formula  symmetry  experiment  functional  average volume per atom [Å³ per atom]
Ni2MgSb  Fm-3m  volume 13.84 Å³/atom (diffraction)  optB88-vdW  14.8
Pb2Zr2CGe3  Pmm2  -  HSE  26.1